Simulation summary

formula, symmetry, system, experimental value, theory, remark, result
OP2Si2, Cmc21, "(010)-oriented surface, 12.7 Å slab", -, DFT-LDA, doubtful: it includes the strain energy of another functional's geometry, surface energy 0.93 J/m²
Ag2As2Sr, P4/nmm, "(100)-oriented surface, 4.4 Å slab", -, PET-OMat-S (machine-learned potential), -, surface energy 0.54 J/m²
LaAc3, -, "(111) film, about 9 Å thick, with Ag for the outermost Ac", -, GGA-PBEsol, -, mean distance to the nearest neighbour 3.190 Å; height between the outermost atoms 5.572 Å; distance from a replaced site to the nearest atom of the rest of the film 2.978 Å
ordered In0.5Al1.5O3, R3, "neutral oxygen vacancy (V_O) (4-fold site), 40-site supercell, all Δμ = 0 relative to the elemental phases", -, PBE+D4, doubtful: it includes the strain energy of another functional's geometry, defect formation energy 4.67 eV
LaP3O9, C2221, "neutral O vacancy (site 4 of 5), 26-atom cell, from the pure elements", -, GGA-PBEsol, -, defect formation energy 4.38 eV
Ti, -, "(10-10) film, about 11 Å thick", -, GGA-PBEsol, -, work function 3.58 eV
In4Al2P3Sb3, P3m1, -, -, LAK, -, calculated gap between filled and empty levels 0.140 eV
rock salt AlN, -, -, "AlN (2H, P63mc): band gap = 6.2 eV (direct)", HSE, -, calculated widest gap near the Fermi level 5.814 eV; calculated gap between filled and empty levels 5.814 eV
Al3GaIn2P6, Cm, -, -, GFN1-xTB (tight binding), -, bulk modulus 70 GPa
hcp Co, -, "(0001)-oriented surface, 5.9 Å slab", -, GGA-PBEsol, -, density of states within about 0.2 eV of the Fermi level 1.177 states/eV per atom; spin polarisation near the Fermi level -73.77 %; largest spin moment on one atom 1.652 μB
AuCo, P4/mmm, -, -, GGA-PBEsol, -, density of states within about 0.4 eV of the Fermi level 1.324 states/eV per atom; spin polarisation near the Fermi level -76.25 %; largest spin moment on one atom 1.737 μB; energy of mixing from Au and Co in the Fm-3m structure 282.9 meV/atom
O2Si, P1, -, volume = 14.74 Å³/atom (diffraction), r²SCAN+D3(BJ)-ATM, -, volume 16.9 Å³ per atom
ordered NiS0.5Se0.5, P-6m2, "(11-20)-oriented surface, 7.1 Å slab", -, PET-OMat-S (machine-learned potential), -, surface energy 0.25 J/m²
ordered AlAs0.5Sb0.5, P3m1, -, -, GGA-PBE, -, elastic constant C44 26.45 GPa
TiTaSi4, F222, -, -, SevenNet-l3i5 (machine-learned potential), -, volume 14.5 Å³ per atom
AsB5GaSb5, Cm, -, -, r²SCAN, -, energy of mixing from GaB5As6 and GaB5Sb6 in the Cm structure 21.76 meV/atom
Bi3SbSeTe5, Cm, "sheet, 2 layers", -, HSEsol, doubtful, ionization potential 5.55 eV
PdPt3, Pm-3m, "(111)-oriented surface, 6.9 Å slab", -, GGA-PBEsol, -, calculated band gap 0.00 eV
CaHfIrZn, F-43m, "neutral calcium on the zinc site (Ca_Zn), 32-site supercell, all Δμ = 0 relative to the elemental phases", -, GGA-PBE, doubtful: it includes the strain energy of another functional's geometry, defect formation energy 2.02 eV
Au, Fm-3m, -, "shear modulus = 28 GPa (fcc, polycrystal), Young's modulus = 80 GPa, C11 = 186 GPa (fcc, single crystal, 298 K), C12 = 163.8 GPa (fcc, single crystal, 298 K), C44 = 42.4 GPa (fcc, single crystal, 300 K), Poisson's ratio = 0.42 (fcc, as drawn)", CHGNet 0.3.0 (machine-learned potential), -, shear modulus (Hill average) 7.73 GPa; Young's modulus (Hill average) 22.63 GPa; elastic constant C11 115.3 GPa; elastic constant C12 103.4 GPa; elastic constant C44 9.19 GPa; Poisson's ratio (Hill average) 0.465
ordered Sc0.6In0.4N, C2/m, -, -, GGA-PBEsol, doubtful, hole mass (harmonic mean over directions) 0.772 m_e
ordered AlIn0.5Ga0.5NAs, Cmm2, -, -, PBE+D3(BJ), -, density of states within about 0.4 eV of the Fermi level 0.232 states/eV per atom
C5NbTa2V2, Immm, "(001)-oriented surface, 7.7 Å slab", -, revPBE, -, density of states within about 0.2 eV of the Fermi level 0.494 states/eV per atom
As2S2Se, Cm, -, -, PET-MAD-S 1.6+D3(BJ) (machine-learned potential), -, volume 22.7 Å³ per atom